Computed values

Measurements on WP (Pnma) find a volume of 14.39 Å³/atom (diffraction). hexagonal WP in P6₃/mmc was studied in r2SCAN meta-GGA, where its volume per atom equals 18 Å³ per atom.
In the lab, CoFe (Pm-3m) shows a volume of 11.66 Å³/atom (diffraction). Within DFT (PBEsol), rhombohedral CoFe in R3̄m is found to have a volume per atom of 11 Å³ per atom.
orthorhombic Sr₂GaAl₂Ge in Pmm2 was studied in PW91, where its electronic DOS in a window of about ±0.2 eV centered on the Fermi energy equals 0.336 states/eV per atom.
orthorhombic Cd₂Zn₂Se₃Te in Pmm2 (+3.6% shear, axes [001] and [010]) was studied in DFT (PBE) (remark: without LO-TO splitting), where its top zone-centre optical mode equals 196 cm⁻¹.